Calculated properties

aqueous Si-O scission with OH⁻ as the etching species (Si(OSiH3)F2-OSiH3 cluster for SiO2), extra explicit waters: 3, etchant: 1 M, mechanism: associative by ωB97M-V/SMD//B3LYP-D4 (remark: this method missed its lab check) -> Gibbs free energy of the reactant complex relative to the separated reactants at 25 °C 31.3 kJ mol⁻¹, Gibbs free energy difference ΔG at 25 °C of transition state 1 (Si-O formation accompanied by H transfer) with respect to the sum of the isolated reactants 35.4 kJ mol⁻¹, Gibbs free energy of the intermediate (adduct) relative to the separated reactants at 25 °C -57.7 kJ mol⁻¹, ΔG_TS2 relative to the free reactants (Si-O breaking, T = 25 °C) 7.9 kJ mol⁻¹, ΔG of the product complex vs. separated reactants (25 °C) -45.3 kJ mol⁻¹
gas-phase reaction e + CO(OH)2 → HOCO2⁺ + H + 2e with rearrangement of the fragment ion, parent molecule: carbonic acid by PBE0-D3(BJ)//ωB97X-D3(BJ) (remark: a structure keeps a stray imaginary mode) -> reaction threshold energy from thermochemistry at 0 K 16.05 eV
calcium–rubidium neutral-atom pair in isolation, lowest-energy state found, with respect to the isolated atoms by scalar-relativistic ωB97M-V (remark: not checked against measurements) -> interatomic potential energy U(r) at r = 3.25 Å 0.490 eV, interatomic potential energy U(r) at r = 3.5 Å 0.192 eV, interatomic potential energy U(r) at r = 3.75 Å 0.021 eV
Sm_Hf at the 180° domain wall on (010) in polar orthorhombic Hf0.5Zr0.5O2 (space group Pca2_1), with tetragonal displacements inverted across the wall and no slip of the polar layers, giving local Pbca order, alternating cation planes normal to c, charge state -1, defect occupying (0, 0, 0) in reduced coordinates of the nonpolar parent, 53 Å² of wall per defect by HSE06 on r2SCAN+rVV10 geometries (remark: not checked against measurements; uncorrected for its images' field, which can attract the wall) -> defect–domain-wall binding energy (positive = attractive) 0.063 eV, absolute domain-to-domain energy difference of the defect 0.000 eV
rutile-type NiF2 by rev-vdW-DF2 (remark: open d shells are described poorly without a U) -> average volume per atom 11.2 Å³ per atom; vs expt.: volume 11.11 Å³/atom (diffraction)
Pnma Rh2Si(010) under a thin melt-quenched SiO2 layer, layer of 37 atoms per nm², mean of 2 samples, 80 Å² surface cell by r²SCAN (remark: not checked against measurements; a learned potential made the layer; a wider cell would probably scatter more) -> share of surface-reflected electrons that conserve k∥ 0.67, share of reflected electrons that change band 0.55
ordered Hf0.5Zr0.5O2 (Pc, No. 7), Ga dopant on a Hf site, polar orthorhombic phase, Hf and Zr in alternate (001) planes, charge +1, spin 1, about C1 symmetry, nucleus: O with 1 Ga at 2.01 Å, 1 Zr at 2.35 Å and 1 Hf at 2.47 Å, with the most spin by r2SCAN on HSE06 geometries (remark: a lower, rearranged state exists; in a test radical the isotropic part was over 25% off the all-electron value) -> ¹⁷O isotropic hyperfine coupling constant -51.5 MHz, ¹⁷O anisotropic hfi parameter (A∥ − a)/2 -59.6 MHz
W(110) with a (2×1) array of threefold-coordinated O adatoms at a coverage of 0.5 ML, reaction Hf(NMe2)4 → C8H23HfN4* + H* (by C-H scission, on the surface's metal atoms; Hf(NMe2)4 = tetrakis(dimethylamido)hafnium), 1.13 nm² surface unit cell by optB88-vdW//r2SCAN+rVV10 (remark: r2SCAN+rVV10 missed its lab check on barriers; the adsorbed molecule has a nearly broken bond) -> transition-state energy relative to the adsorbed state 0.54 eV
free-standing (001) slab of polar orthorhombic (Pca21) HfO2 with 6 cation layers, polar axis along c, uptake of 4 H2O per face per 26 Å² cell, face polarity as cut by r2SCAN+rVV10 (remark: not checked against measurements) -> energy of the parent bulk crystal relative to the bulk monoclinic (P21/c) phase 44.8 meV per cation
Σ99(557)[1-10] symmetric tilt GB in fcc Ir by RPBE (remark: the same calculation in r2SCAN missed its lab check; a lower structure may exist) -> specific grain boundary energy 1.366 J m⁻²
amorphous mixed oxide of indium, gallium and zinc in the atomic proportions 3:1:1, 42 In atoms, undefected host, quenched structure no. 4 by HSE06 on r2SCAN geometries (remark: such values missed their lab check, which had only other elements; a learned potential made the glass) -> mean absolute ¹¹⁵In NQCC (C_Q) over all In nuclei 219 MHz, mean abs(C_Q) of ¹¹⁵In (20 sites, In–O CN = 5) 226 MHz, mean abs(C_Q) of ¹¹⁵In (22 sites, In–O CN = 6) 211 MHz
amorphous InZnO_x (In/Zn = 2/1), O atom (bonded to 4 In; 2.70 Å from the defect) at interstitial H (charge -1; as H on metal; nearest metals In at 1.8 Å, In at 1.9 Å, Zn at 2.9 Å, In at 3.0 Å and Zn at 3.4 Å) by LAK on r2SCAN geometries (remark: such values missed their lab check; a learned potential made the glass; usually not the lowest form at this charge) -> ¹⁷O quadrupolar coupling constant C_Q 0.43 MHz
Al(N(CH3)2)Cl2 adsorbed on Al-terminated θ-CuAl2(001) by detailed balance with unit sticking on optB88-vdW//rev-vdW-DF2 (remark: the same calculation in rev-vdW-DF2 missed its lab check on binding energies) -> common logarithm of the desorption rate coefficient k_des in s⁻¹ at 200 °C -6.2, common logarithm of the desorption rate coefficient k_des in s⁻¹ at 300 °C -2.0, common logarithm of the desorption rate coefficient k_des in s⁻¹ at 400 °C 0.9
CuO (111) surface, no adsorbates, reaction Cu* + WF6(g) → [1 W in Cu's place, with 4 F adsorbed]* + CuF2(g) at a top Cu atom (originally bonded to 3 O), surface unit cell of 1.39 nm² by r2SCAN+rVV10 (remark: not checked against measurements; r2SCAN+rVV10 distorts this crystal's cell) -> ΔE of the conversion reaction 0.57 eV
reactant complex of the gas-phase ligand exchange Si(CH3)3(N(CH3)2) + Al(CH3)3 → Si(CH3)4 + Al(N(CH3)2)(CH3)2, multiplicity: singlet by r2SCAN-D4//ωB97X-D3(BJ) (remark: not checked against measurements) -> enthalpy at 298 K with respect to the infinitely separated reactants -99.1 kJ mol⁻¹
β-Si3N4(0001), surface coverage 6.0 NH2 nm⁻² and 6.0 NH nm⁻², reaction N-HfCl(NH2)2* + NH3 → N-Hf(NH2)3* + HCl (co-reactant's ligand exchange; following N-H* + HfCl4 → N-HfCl3* + HCl and then N-HfCl3* + NH3 → N-HfCl2(NH2)* + HCl and then N-HfCl2(NH2)* + NH3 → N-HfCl(NH2)2* + HCl; the grafted Hf is bonded to one N and three NH2 of the surface), surface cell area 1.50 nm² by RPBE//r2SCAN+rVV10 (remark: r2SCAN+rVV10 missed its lab check on barriers) -> forward reaction barrier from the adsorbed state 1.04 eV, transition-state energy relative to the separated reactants 0.86 eV, reverse activation barrier with an intermediate as starting state 0.93 eV, overall reaction barrier, maximum energy rise from any state to a subsequent state, including product desorption 1.69 eV
substitutional Ge on the B site (Ge_B) in freestanding monolayer h-BN by r2SCAN+rVV10 (remark: such values missed their lab check) -> E(+/0) - E_VBM 0.27 eV, vacuum-aligned ε(+1/0) -5.77 eV, E(0/-) - E_VBM 2.76 eV, vacuum-aligned ε(0/-1) -3.28 eV
single interstitial Rh atom in a-Si3N4, q = +3, ensemble mean over amorphous models, lowest-energy site in each by r²SCAN (remark: this method missed its lab check; a learned potential made the glass; charge or spin leaves the guest in some cells; the guest binds to a flaw of the glass in some cells) -> minimum interatomic distance to Rh 2.05 angstrom
O in place of one Ta atom 2.2 Å below the Ta(110) surface, O relaxes off the site by BEEF-vdW on rescaled rev-vdW-DF2 geometries (remark: the same calculation in rev-vdW-DF2 missed its lab check on pure metals) -> substitution energy of O for Ta (O referenced to gas-phase H2O minus H2, Ta to solid Ta) 0.87 eV, energy of the impurity at this site relative to the same kind of site 4.6 Å deep (negative means more stable here) 0.09 eV
pristine α-Al2O3(0001), surface Al atom (bonded to 3 O, and to Cl of the adsorbate; 0.4 Å above the adsorbate-free surface's top heavy atom; one of 2 alike) beside the adsorbed product of the step HfCl4 → HfCl3* + Cl*, coverage 0.73 × 10¹⁴ cm⁻² by r2SCAN on r2SCAN+rVV10 geometries (remark: the product may have lower forms) -> Bader atomic charge q(Al) in the electronic ground state 2.47 e, final-state Bader charge of Al, including the core-hole charge 2.87 e, difference between the highest and lowest initial-state Al 2p3/2 shifts of like atoms 0.13 eV
decomposition of chemisorbed or physisorbed Al(C2H5)Cl2 to surface-bound Al(C2H5)Cl and Cl on Al/Co-terminated CoAl(110) by harmonic transition-state theory on optB88-vdW//rev-vdW-DF2 (remark: the same calculation in rev-vdW-DF2 missed its lab check on barriers; the saddle is mainly another motion than the bond's breaking) -> lg(k_fwd/s⁻¹) at 200 °C 12.2, lg(k_fwd/s⁻¹) at 300 °C 12.2, lg(k_fwd/s⁻¹) at 400 °C 12.2, log10(k_rev/s⁻¹) at 300 °C, per site at unit coverages 9.5, log10 of the reaction probability per gas-surface collision at 300 °C 0.0
α-cristobalite SiO2(101) with 4.9 single silanols per nm², reaction Hf-O-H* + Zr(NMe2)4 → Hf-O-Zr(NMe2)3* + HNMe2 (next cycle's ligand exchange; following O-H* + HfCl4 → O-HfCl3* + HCl and then O-HfCl3* + H2O → O-HfCl2(OH)* + HCl and then O-HfCl2(OH)* + H2O → O-HfCl(OH)2* + HCl and then O-HfCl(OH)2* + H2O → O-Hf(OH)3* + HCl; the grafted Hf is bonded to one O and one OH of the surface), 1.63 nm² cell by HSE06-D3(BJ)//r2SCAN+rVV10 (remark: not checked against measurements) -> reactant adsorption energy (negative if bound) -2.03 eV, energy of the separated products relative to the separated reactants -1.50 eV, reaction energy for the lowest-energy site found, between separated reactants and separated products -1.72 eV, energy of reaction from isolated reactants to adsorbed products, before any product desorbs -2.81 eV, desorption energy of the gaseous product 1.32 eV
gaseous RhMe(CO)2, name: dicarbonyl(methyl)rhodium by ωB97M-V//ωB97X-D3(BJ) -> rhodium 4d content of the orbital containing the added electron in the relaxed negative ion 32 %, carbon 2p content of the orbital containing the added electron in the relaxed negative ion 28 %, carbon 2s content of the orbital containing the added electron in the relaxed negative ion 13 %, rhodium 5s content of the orbital containing the added electron in the relaxed negative ion 10 %, oxygen 2p content of the orbital containing the added electron in the relaxed negative ion 7 %, proportion of the additional electron's orbital in the relaxed negative ion not described by the free atoms' occupied shells 10 %
TiSi (Pnma, No. 62), O interstitial, O at its most stable position, relative to O2 gas by r2SCAN+rVV10 on rescaled r2SCAN geometries (remark: not checked against measurements) -> energy of solution ΔE_sol (ZPE not included) -1.41 eV, ZPE-corrected solution energy (ZPE from r2SCAN) -1.36 eV